HgI4Nb (C2/m)
functional: rev-vdW-DF2
electronic DOS in a window of about ±0.2 eV centered on the Fermi energy: 0.509 states/eV per atom

Br3Rb2Tl (Immm), constrained to the K2TlBr3 lattice
functional: PET-OMat-S (machine-learned potential)
isotropic shear modulus μ (Hill approximation): 7.33 GPa
VRH Young's modulus: 19.55 GPa
ν_VRH: 0.334
aggregate compressional wave velocity VP: 2.567 km s⁻¹
polycrystalline transverse sound velocity: 1.281 km s⁻¹
elastic-constant Debye temperature TD: 127.1 K

FeTe (P63/mmc)
functional: LDA+SOC
electronic DOS in a window of about ±0.2 eV centered on the Fermi energy: 1.192 states/eV per atom
max. atomic spin moment ms: 2.076 μB
highest atom-resolved orbital moment mL in absolute value: 0.090 μB
lab value: FeTe (P4/nmm): ordered moment = 2 μB (for Fe, approximate, slightly off-stoichiometric)

Sc5Bi4Te (I4/mmm)
functional: GGA-PBEsol
volume per atom: 25.9 Å³ per atom

Al2C6Cl10N2S4 (P-1), pressurized to 2 GPa
functional: r2SCAN+D3(BJ)
volume per atom: 19.6 Å³ per atom
lab value: Al2C6Cl10N2S4 (P-1) at ambient pressure: volume = 22.63 Å³/atom (293 K, diffraction)

CdPb4S3Se2 (I4/mmm), +2.4% [001] uniaxial strain
functional: HSE06 hybrid DFT
calculated band gap: 0.84 eV

BaCa3S4 (Cmmm)
functional: GGA-PBEsol
lowest zone-centre optic mode frequency (negative when imaginary): 88.81 cm-1

AuO6SbSr2 (C2/m), constrained to the Sr2AuBiO6 lattice
functional: HSE06 hybrid DFT
calculated min. direct gap: 3.321 eV
harmonic mean of the directional hole effective masses: 2.919 m_0

CClN (I4mm), at 4 GPa
functional: GLLB-SC
calculated min. direct gap: 7.072 eV

NbO6Ta3 (P-1), -1.2% [100] uniaxial strain
functional: r2SCAN meta-GGA
remark: doubtful
average electron effective mass: 2.18 m_0

Cu7Pd3 (C2/m), +2.4% [001] uniaxial strain
functional: r2SCAN meta-GGA
volume per atom: 12.7 Å³ per atom

ZnNi5 (Cmmm), -3% uniaxial strain along [100]
functional: r2SCAN meta-GGA
electronic DOS in a window of about ±0.2 eV centered on the Fermi energy: 0.929 states/eV per atom
spin polarization around the Fermi energy: -60.61 %
max. atomic spin moment ms: 0.553 μB

Cu2NiO2 (C2/c), spins 90° spiral
functional: GGA-PBEsol
avg. NN distance rNN: 1.849 angstrom

PtTaBr6 (C2/m)
functional: HSE06 hybrid DFT
calculated band gap: 0.00 eV

CaGePd (P2_1/c), constrained to the CaPdSi lattice
functional: MS0
electronic DOS in a window of about ±0.4 eV centered on the Fermi energy: 0.383 states/eV per atom

Al6NiTi (C2), -0.8% [100] uniaxial strain
functional: r2SCAN meta-GGA
electronic DOS in a window of about ±0.4 eV centered on the Fermi energy: 0.381 states/eV per atom
ΔE vs. the undeformed cell: 0.502 meV/atom
uniaxial tensile stress (negative in compression): -1.397 GPa

BiNb2Te3 (P-3m1), on the lattice of BiSb2Te3
functional: vdW-DF-cx
remark: doubtful: a control may not isolate what it is meant to, or may not be quite as described
electronic DOS in a window of about ±0.4 eV centered on the Fermi energy: 0.558 states/eV per atom

AgIr8 (I4/mmm)
functional: GGA-PBEsol
volume per atom: 14.7 Å³ per atom

BeZn2Te2Se (Cm)
functional: GGA-PBEsol
elastic-constant Debye temperature TD: 265.1 K

CaZrN2 (R-3m)
functional: PET-OMAD-S (machine-learned potential)
volume per atom: 13.0 Å³ per atom

FeMnSi2Y (F222), pressurized to 12 GPa
functional: DFT-LDA
electronic DOS in a window of about ±0.4 eV centered on the Fermi energy: 0.854 states/eV per atom
spin polarization around the Fermi energy: -25.67 %
max. atomic spin moment ms: 1.506 μB

AgCdGaSeTe2 (Cc), +3% (100) biaxial strain, out-of-plane dimension fixed
functional: PBEsol+D3
remark: doubtful: the gap is so narrow that the bands may be crossed or inverted
calculated min. direct gap: 0.120 eV

CaSn2Se3 (Immm)
functional: HSE06 hybrid DFT
calculated band gap: 0.85 eV

AsGe2La4Ni4P (Imm2)
functional: r2SCAN meta-GGA
maximum first-shell P–neighbour separation r_max: 2.330 angstrom

Sc4Se3Sn (Cmmm), -2.25% (010) biaxial strain, out-of-plane dimension fixed
functional: rMS-RPBEl
electronic DOS in a window of about ±0.2 eV centered on the Fermi energy: 0.418 states/eV per atom

gold(III) chloride (P2_1/c), +3% shear, axes [001] and [010]
functional: M08-HX
calculated band gap: 4.99 eV

AgAl4PtSc2 (Amm2)
functional: SevenNet-0 (machine-learned potential)
lowest zone-centre optic mode frequency (negative when imaginary): 65.91 cm-1

C7H3F2N (P21/m), at 2 GPa
functional: r2SCAN+D3(BJ)
volume per atom: 10.0 Å³ per atom
lab value: C7H3F2N (P21/m) at ambient pressure: volume = 11.80 Å³/atom (172 K, diffraction)

CdPbSnTe3 (P3m1), +2.4% equibiaxial strain in (0001)
functional: PET-OMat-S (machine-learned potential)
volume per atom: 33.0 Å³ per atom

Hf3Ti2Se9Te (P3m1), -3% uniaxial strain along [11-20]
functional: rev-vdW-DF2
remark: doubtful: the average over energy may be far from the value at the Fermi level itself, and can even change the other way
electronic DOS in a window of about ±0.4 eV centered on the Fermi energy: 0.276 states/eV per atom

Pd5Pt3V4 (C2), +4.5% equibiaxial strain in (001)
functional: r2SCAN meta-GGA
a-axis lattice constant: 9.428 angstrom
b-axis length: 8.703 angstrom
unit cell dimension c: 4.500 angstrom
mass per unit volume: 12.36 g/cc
avg. NN distance rNN: 2.622 angstrom
shortest center-to-vertex distance in the V coordination polyhedron: 2.604 angstrom

MnNiO7V2 (C2), -4.5% [001] uniaxial strain
functional: HSE06 hybrid DFT
remark: not the ground state; doubtful: it relaxed to a cell whose proportions differ from the given one's by over 8%
magnetic moment per atom: 0.64 μB/atom